1. CuAuSn (I4/mmm): HSE06 N(E) within ~0.2 eV of EF 0.245 states/eV per atom
2. ZrSi5N8 (F-43m): PBEsol average electronic part of the relative permittivity 6.432, polarization-averaged long-wavelength refractive index 2.536, refractive index difference ne − no 0.000
3. Ba3InO (Pm-3m): BEEF-vdW lowest Γ-point phonon frequency excluding acoustic modes (imaginary reported as negative) 45.23 1/cm
4. Ti8MgCd3 (C2/m): PBEsol Hill-averaged shear modulus GH 36.96 GPa, polycrystalline Young's modulus (Hill) 98.21 GPa, Γ-point frequency of the computational cell's topmost phonon branch 294.5 1/cm, Ti2Mg–Ti2Cd mixing energy (I4/mmm endmembers as reference) -10.73 meV per atom, Poisson's ratio (Voigt–Reuss–Hill average) 0.329, polycrystalline longitudinal sound velocity 4.987 km/s
5. At2Cl2Cs2Pb (I4/mmm), [110] axis strained by +2%, remaining dimensions unchanged: LDA calculated Eg (direct) 1.839 eV
6. AlAu (P6_3/mmc), keeping the AuSn lattice: PBEsol in-plane ρ0 × λ (⊥ c) 9.553 10⁻¹⁶ Ω m², ρ0λ along c 9.239 10⁻¹⁶ Ω m²
7. HgCd5S4Te2 (R3): PBEsol formation enthalpy -0.45 eV/atom
8. Al2Co6Hf3In (Immm): r2SCAN avg. distance from In to its 8 NNs 2.686 Å
9. Cl2CoO2Sr2 (I4/mmm): PBEsol total magnetic moment per atom 0.32 μB/atom
10. ZrSn2Se6 (C2/m): LDA N(E) within ~0.2 eV of EF 0.189 states/eV per atom
11. C5Ge3Ti2 (P3m1): r²SCAN-L formation enthalpy 0.08 eV/atom
12. C2InSeTi4 (P-6m2): SevenNet-l3i5 (machine-learned potential) (remark: without LO-TO splitting) ω_max(Γ) 549 1/cm
13. α-CdP2: PET-OMAD-S (machine-learned potential) (remark: without LO-TO splitting) ω_max(Γ) 458 1/cm; vs measured: CdP2 (P43212): highest zone-centre phonon 465.7 cm⁻¹ (single crystal, infrared reflectance)
14. CMoSe2Ta (P3m1): HSE06+D3(BJ) formation enthalpy -0.63 eV/atom
15. Rb4BiAsSb4 (Fmm2): PET-MAD-S 1.6 (machine-learned potential) (remark: doubtful: it relaxed to a cell whose proportions differ from the given one's by over 8%) lowest Γ-point phonon frequency excluding acoustic modes (imaginary reported as negative) 19.57 1/cm
16. Rh (P6_3/mmc), +1% biaxial strain parallel to (0001): r2SCAN volume per atom 13.9 A^3/atom; vs measured: unstrained Rh (Fm-3m): volume 13.75 Å³/atom (diffraction)
17. In2AlP2As (I-4m2), +0.8% biaxial strain in the (001) plane: HSE06 calculated bandgap 1.71 eV
18. ordered GaP0.8Sb0.2 (I-4): BEEF-vdW (remark: doubtful: it includes the strain energy of another functional's geometry) formation enthalpy -0.34 eV/atom
19. AlAu4Ca2GaMg2 (C222), -1.5% biaxial strain parallel to (010): PBEsol volume per atom 20.5 A^3/atom
20. CdP4STl4 (R3m), at a pressure of 1 GPa: HSE06 calculated bandgap 0.00 eV
21. MgO (Pm-3n): r2SCAN Hill-averaged shear modulus GH 36.30 GPa, polycrystalline Young's modulus (Hill) 97.64 GPa, c11 202.8 GPa, c12 55.93 GPa, c44 21.70 GPa; vs measured: MgO (cubic, Fm-3m): Young's modulus 320 GPa; MgO (rock salt, Fm-3m): shear modulus 130 GPa (293 K)
22. B3PAsSb (Imm2): rSCAN harmonic mean of the directional hole effective masses 0.229 m_0
23. GaZn5 (P-6m2): PBEsol formation enthalpy 0.04 eV/atom
24. MgCd2HgS4 (Pm), +2.4% uniaxial strain along [001], other dimensions held: r2SCAN lowest Γ-point phonon frequency excluding acoustic modes (imaginary reported as negative) 29.70 1/cm, average electronic part of the relative permittivity 5.492, polarization-averaged long-wavelength refractive index 2.344